Simulation summary

At the MACE-MPA-0 (machine-learned potential) level, TiHfCN (R-3m) shows a formation enthalpy of -1.37 eV/atom.
At the PBE level, orthorhombic N2 Ta1 W1 (Pmm2, orthorhombic) shows an electronic density of states near the Fermi level (within about 0.4 eV) of 0.395 states/eV per atom.
At the r2SCAN+D3(BJ) level, a sheet of monoclinic In4 S2 Se1 Te1 (Cm, monoclinic) (number of layers: 2) shows a cleavage energy E<sub>cl</sub> of 0.24 J m⁻².
At the r²SCAN level, Au substituting for Pt in cubic Al1 Mo6 Pt1 (Pm-3, cubic) (1 out of 4) shows a substitutional energy of 1.26 eV.
At the PBE level, Mo substituting for Ti in monoclinic Si4 Ta1 Ti1 (C2, monoclinic) (1 out of 5) (remark: doubtful: it includes the strain energy of another functional's geometry) shows a substitutional energy of 1.32 eV.
According to SevenNet-l3i5 (machine-learned potential), the (111) surface of diamond-cubic Ge (Fd-3m) (6.6 Å film, hydrogen-capped) has a surface energy referenced to the bulk and molecular H<sub>2</sub> of 0.347 J m⁻².
According to MACE-MPA-0 (machine-learned potential), monoclinic ordered Zr<sub>0.5</sub>Ti<sub>0.5</sub>Si (Pm, monoclinic) has a formation enthalpy of -0.83 eV/atom.
At the r²SCAN level, the (010) surface of orthorhombic Co1 Ni1 Si2 (Pmc2<sub>1</sub>, orthorhombic) (17.2 Å slab) shows an electronic density of states near the Fermi level (within about 0.2 eV) of 0.371 states/eV per atom.
According to GFN1-xTB (tight binding), Si4GeC2Sn (Pm) (remark: doubtful: it relaxed to a cell whose proportions differ from the given one's by over 8%) has an electronic density of states near the Fermi level (within about 0.4 eV) of 0.283 states/eV per atom, a maximum phonon frequency at Γ (simulation cell) of 712.1 cm-1 and a mixing energy relative to Si<sub>4</sub>Ge<sub>3</sub>Sn and Si<sub>4</sub>C<sub>3</sub>Sn in the Pm structure of 37.71 meV/atom.
At the PBEsol level, tetragonal Al2 Cu1 Ni1 (P4/mmm, tetragonal) shows an electronic density of states near the Fermi level (within about 0.2 eV) of 0.224 states/eV per atom and a Fermi-surface average of v<sub>F</sub> of 9.241 10⁵ m/s.
According to PBEsol, tetragonal Ba1 Hf1 O6 Sr1 Zr1 (P4/nmm, tetragonal) has a formation enthalpy of -3.43 eV/atom.
At the PBEsol level, Zn2SiO4 (Pbam) shows an incompressibility of 185 GPa.
According to PBE, the (100) surface of Al2BN3 (Cmc21) (8.9 Å film) has a mean nearest-neighbor separation of 1.691 angstrom, a film thickness measured between the outermost atomic centers of 7.149 angstrom and a shortest interatomic distance d<sub>min</sub> of 1.588 angstrom.
At the PBEsol level, the (110) surface of Ta2MoCo (Fm-3m) (6.6 Å film) shows a mean nearest-neighbor separation of 2.622 angstrom, a film thickness measured between the outermost atomic centers of 4.347 angstrom and a shortest interatomic distance d<sub>min</sub> of 2.558 angstrom.
According to WC, the (110) surface of TiCrN2 (P4/mmm) (8.4 Å film) has a total magnetic moment per atom of 0.67 μB per atom.
According to PBE+D3(BJ), Sb substituting for Se in trigonal Se (P3221) (1 in 27) (remark: doubtful) has a total magnetization of the cell of 0.154 Bohr magnetons and a max. atomic spin moment m<sub>s</sub> of 0.024 Bohr magnetons.
Measurements on Ni (Fm-3m) find a work function of 5.22 eV. According to r²SCAN, the (0001) surface of hcp Ni (P63/mmc) (14.1 Å film) has a work function φ of 5.04 eV.
In experiments on In3 Ni2 (P-3m1), the formation enthalpy is -103.6 kJ/mol (298.15 K, experimental value quoted from Schmid). According to PET-OMat-S (machine-learned potential), trigonal In3 Ni2 (P-3m1, trigonal) has a formation enthalpy of -0.17 eV/atom.
According to PET-OMAD-S (machine-learned potential), the (100) surface of orthorhombic Al2 As3 Ga1 (Imm2, orthorhombic) (10.2 Å slab) has an E<sub>surf</sub> of 0.74 J m⁻².
According to r2SCAN+D3(BJ), a neutral Si vacancy in SiO2 (Ima2) (36-atom cell) has a total magnetization of the cell of 4 Bohr magnetons and a max. atomic spin moment m<sub>s</sub> of 0.790 Bohr magnetons.
At the HSE06@PBE level, HfSn2S6 (R-3) shows a calculated E<sub>g</sub> (direct) of 1.887 eV.
At the SCAN level, a neutral Hf-on-Ta antisite in tetragonal C2 Hf1 Ta1 (P4/mmm, tetragonal) (32-atom simulation cell) shows an electronic density of states near the Fermi level (within about 0.4 eV) of 0.209 states/eV per atom.
At the rev-vdW-DF2 level, rhombohedral Bi2 Ge1 Se1 Te3 (R3m, rhombohedral) shows a volume of 31.2 Å3/atom.
At the PBE level, a (311) film of Au (about 9 Å thick, with Ag for the outermost Au) shows an electronic density of states near the Fermi level (within about 0.2 eV) of 0.317 states/eV per atom.